DFT results

AuGeTe (Pca2_1) by r2SCAN => mean atomic volume 23.6 Å³/atom
La3Te2S (P-3m1) by LDA => mean atomic volume 29.1 Å³/atom
mercury beryllium telluride (HgBeTe2) (I-42d) by HSE06 => mean atomic volume 27.9 Å³/atom
calcium nickel aluminum phosphide (Ca2Ni7AlP3) (I-4m2) by r2SCAN => mean atomic volume 13.7 Å³/atom
SrMg2(PO4)2 (P2_1/c) by HSE06 => mean atomic volume 14.0 Å³/atom
tantalum niobium aluminum boride (Ta2NbAlB8) (P6/mmm) by r2SCAN => mean atomic volume 9.0 Å³/atom
tin iridium sulfide (SnIrS) (P2_1/c) by r2SCAN => mean atomic volume 18.9 Å³/atom
Cd2Si2SbAs3 (C2) by r2SCAN+rVV10 => mean atomic volume 25.1 Å³/atom
Zr-Ru-Bi compound Zr6RuBi2 (P-62m) by r2SCAN => mean atomic volume 22.6 Å³/atom
lithium lead triiodide (LiPbI3) (R-3) by r2SCAN+rVV10 => mean atomic volume 37.0 Å³/atom
Th4Os2I3 (P-3m1) by r2SCAN+rVV10 => mean atomic volume 32.3 Å³/atom
LiTaPd6 (P4/mmm) by r2SCAN => mean atomic volume 14.8 Å³/atom
Nb4Ni4Si7 (I4/mmm) by r2SCAN => mean atomic volume 13.1 Å³/atom
CdGeO3 ilmenite (R-3) by r2SCAN+U => mean atomic volume 11.3 Å³/atom; vs measured: CdGeO3 (C2/c): volume = 13.41 Å³/atom (diffraction)
BaAg2Te2 (Pnma) by r2SCAN => mean atomic volume 30.4 Å³/atom
strontium zirconium nitride (SrZrN2) (R-3m) by r2SCAN => mean atomic volume 14.6 Å³/atom
barium ruthenium oxide (Ba2RuO5) (I4mm) by r2SCAN => mean atomic volume 17.4 Å³/atom
lithium neodymium ruthenium oxide (LiNd2RuO6) (P2_1/c) by r2SCAN => mean atomic volume 12.0 Å³/atom
cadmium monosulfide (CdS) (P6_3mc) by r2SCAN => mean atomic volume 25.4 Å³/atom; vs measured: CdS (F-43m): volume = 24.81 Å³/atom (diffraction)
TiTeSe (P3m1) by r2SCAN+rVV10 => mean atomic volume 24.8 Å³/atom
Nb2WSe2S4 (Cm) by r2SCAN+D4 => mean atomic volume 20.1 Å³/atom
L21 Pd2MnSn by r2SCAN => mean atomic volume 16.4 Å³/atom; vs measured: volume = 16.25 Å³/atom (diffraction)
kesterite Cu2BeSnSe4 by r2SCAN+rVV10 => mean atomic volume 21.3 Å³/atom
MnPO4 (Pnma) by r2SCAN+U => mean atomic volume 11.5 Å³/atom
strontium gold phosphide (SrAu2P4) (Fddd) by r2SCAN => mean atomic volume 22.3 Å³/atom
Gd-Ru-In compound Gd3Ru2In4 (P-6) by r2SCAN => mean atomic volume 22.8 Å³/atom
MoCd8Zn7Si16P32 (I-4) by r2SCAN => mean atomic volume 20.1 Å³/atom
BiCuW2O8 (C2/m) by r2SCAN+rVV10 => mean atomic volume 13.0 Å³/atom; vs measured: BiCuW2O8 (P1): volume = 13.12 Å³/atom (diffraction)
cubic carnegieite NaAlSiO4 by r2SCAN => mean atomic volume 14.1 Å³/atom; vs measured: volume = 14.30 Å³/atom (diffraction)
calcium indium antimonide (CaIn2Sb2) (P6_3/mmc) by r2SCAN+rVV10 => mean atomic volume 31.7 Å³/atom
Mg2Cd3TeS4 (I-4m2) by r2SCAN => mean atomic volume 26.0 Å³/atom
cobalt gallium bismuth phosphide (CoGa15Bi8P8) (C2) by r2SCAN+rVV10 => mean atomic volume 24.8 Å³/atom